DFT results

| formula | symmetry | case | lab value | functional | remark | result |
|---|---|---|---|---|---|---|
| NbO8TiW2 | Pmmm, no. 47 | - | - | GGA-PBEsol | - | average DOS within approximately ±0.4 eV of the Fermi level 0.484 states/eV per atom |
| Sc3TaO7 | C2221 | - | - | GGA-PBEsol | - | density ρ 5.587 g/cm3; average nearest-neighbor distance 2.015 angstrom; unit cell dimension a 7.205 angstrom; b-axis lattice constant 9.991 angstrom; c 7.065 angstrom; Sc-site bond distance averaged over the first neighbor shell 2.195 angstrom |
| ordered In0.75Al0.25As | Cm, no. 8 | - | - | GGA-PBEsol | - | Al-site bond length averaged over the 4 nearest neighbours 2.488 angstrom |
| lithium iron phosphate | I-4, no. 82 | ferromagnetic | LiFePO4 (orthorhombic olivine, Pnma): saturation moment per atom 0.6286 μB (single crystal, in a saturating field, 5 K, pulsed-field magnetization) | HSEsol | - | magnetic moment 0.57 μB/atom |
| TaWSe2Te2 | P3m1 | +0.75% biaxial strain in the (0001) plane | - | PBE+D3(BJ) | - | (0001) out-of-plane strain -0.478 % |
| AlAs3In2 | P-3m1, no. 164 | - | - | GGA-PBEsol | - | density ρ 6.304 g/cm3; average nearest-neighbor distance 2.736 angstrom; unit cell dimension a 3.923 angstrom; c 19.02 angstrom; As-site bond length averaged over the 6 nearest neighbours 2.767 angstrom |
| CdEuPd | Pnma, no. 62 | - | a = 7.459, b = 4.398, c = 8.637 Å (diffraction, on the paper's own axes) | PBE+U | - | unit cell dimension a 7.647 angstrom; b-axis lattice constant 4.414 angstrom; c 8.813 angstrom |
| C2TaTi | P2/m, no. 10 | +0.75% strain applied along the [001] axis | - | GGA-PBEsol | - | atomic volume 10.5 Å³ per atom |
| Fe2MnNi5Pt4 | Pmm2, no. 25 | - | - | MACE-MPA-0 (machine-learned potential) | - | atomic volume 13.1 Å³ per atom |
| Li2TaNbO6 | R3 | at 5 GPa | - | GGA-PBE | - | change in cell volume -5.592 % |
| AgCu2In | F-43m | at 4 GPa | - | GGA-PBE | - | atomic volume 15.5 Å³ per atom |
| AuIn2Ni3 | P-3m1, no. 164 | - | - | r²SCAN | doubtful: it includes the strain energy of another functional's geometry | ΔE_f -0.11 eV atom⁻¹ |
| AlIn4GaS6 | - | sheet, on the lattice of AlIn4GaSe6 | - | GGA-PBE | doubtful | ionization potential (IP) 5.97 eV |
| AlB5N3P3 | Amm2, no. 38 | - | - | PBE+D3(BJ) | - | unit cell dimension a 6.296 angstrom; b-axis lattice constant 2.787 angstrom; c 16.12 angstrom; density ρ 2.535 g/cm3; average nearest-neighbor distance 1.616 angstrom; shortest P–neighbor distance in the first coordination shell 1.760 angstrom |
| S4TaTi | - | atomically thin sheet | - | RPBE | - | average DOS within approximately ±0.2 eV of the Fermi level 0.585 states/eV per atom; spin polarisation in the vicinity of the Fermi level 36.41 %; largest local spin magnetic moment μ_spin 0.325 μB |
| Co2Mo2Ni | I4/mmm, no. 139 | - | - | GGA-PBEsol | - | unit cell dimension a 2.600 angstrom; c 18.25 angstrom; density ρ 9.921 g/cm3; average nearest-neighbor distance 2.496 angstrom; shortest Mo–neighbor distance in the first coordination shell 2.586 angstrom; maximum distance from Mo to its first-shell neighbors 2.600 angstrom |